First-principles data

Crystal  Symmetry  Case  lab value  Method  Remark  Result
Cs₂AgAu  R3̄m, No. 166  -  -  r²SCAN+rVV10  -  volume 48.2 Å³ per atom
monoclinic dysprosium(III) oxide  -  gap: HSE06, wavelength: 589, thickness: 500  Dy2O3 (phase not stated): electronic permittivity 3.42 (optical-region permittivity, evaporated thin film, amorphous or polycrystalline)  PBE with independent particles and HSE06's gap  -  electronic permittivity by independent particles 4.02
Li3AsF6  C2/m  -  -  r²SCAN  -  energy of formation -2.77 eV per atom
PtGe2  Fm-3m  -  -  r²SCAN  -  bulk modulus 131 GPa
CsGdGeS₄  P2₁, No. 4  -  -  r²SCAN+rVV10  -  bulk modulus 27 GPa
SmOBr (samarium oxybromide)  P4/nmm, No. 129  -  -  optB86b-vdW  4f levels left out  exfoliation energy 21.8 meV/Å²; depth of a free layer's highest filled level below the vacuum's 7.26 eV; calculated excess of a free layer's least direct gap over its band gap 0.00 eV; calculated excess of a free layer's band gap over the crystal's 0.35 eV; step in the vacuum level across a free layer 0.00 eV
CaCoRu₂B₂  Cmmm, No. 65  -  -  GGA-PBE  -  volume 12.5 Å³ per atom
LiGaSe₂ (lithium selenogallate)  P3₁21, No. 152  -  LiGaSe2 (Pna21): density 4.24 g/cm³ (single crystal, calculated from X-ray cell)  rev-vdW-DF2  -  density 4.25 g/cm³; energy above competing phases 69 meV/atom
K₅AuO₂I₂  I4/mmm, No. 139  -  -  r²SCAN  -  net moment 0.00 μB per atom
CaWO4  I41/amd  -  CaWO4 (scheelite, I41/a): bulk modulus 76.5 GPa (single crystal, 298 K, adiabatic)  r²SCAN  -  bulk modulus 81 GPa
KCuF₄  I4/mcm, No. 140  -  -  r²SCAN  -  density 3.60 g/cm³; cohesive energy 3.57 eV/atom
CuCr₂VO₆  R3, No. 146  -  -  r²SCAN  -  density 5.38 g/cm³; cohesive energy 5.39 eV/atom
BaSb₂O₆ (barium antimonate)  P6₃/mcm, No. 193  -  -  r²SCAN  -  calculated band gap 3.67 eV
HgIBr (mercury(II) bromide iodide)  P2₁3, No. 198  -  HgIBr (alloy, Cmc21): band gap 2.7 eV (approximate absorption edge from UV-vis diffuse reflectance)  HSE06  -  calculated band gap 3.12 eV
Li₃Mn₂OsO₆  C2/m, No. 12  -  -  r²SCAN+U  -  energy of formation -1.89 eV per atom
PbPdF₆  R3̄, No. 148  -  -  r²SCAN  -  bulk modulus 56 GPa
YbMgGa  P6̄2m, No. 189  -  -  r²SCAN  -  net moment 0.00 μB per atom
As₂TeSe₂  Cm, No. 8  -  -  r²SCAN+rVV10  -  density 5.09 g/cm³; energy above competing phases 53 meV/atom; cohesive energy 2.85 eV/atom
YO(OH) (yttrium oxyhydroxide)  Cmc2₁, No. 36  -  -  r²SCAN+rVV10  -  volume 12.8 Å³ per atom
Li₂MgCo₃O₈  C2/m, No. 12  -  -  r²SCAN+U  -  energy of formation -1.54 eV per atom
HfTiO4  C2/m  -  HfTiO4 (orthorhombic, Pbcn): optical gap 3.42 eV (film, annealed, indirect allowed transition, XPS Hf:Ti 0.38:0.62, optical absorption)  HSE06  -  calculated band gap 4.35 eV
Sr₂CoRhO₆  C2/m, No. 12  -  -  r²SCAN+U  -  volume 11.9 Å³ per atom
ZnInGaS₄  R3m, No. 160  -  -  HSE06  -  calculated least direct gap 0.89 eV
MnTiF6  Fm-3m  -  -  r²SCAN+U  -  energy of formation -3.41 eV per atom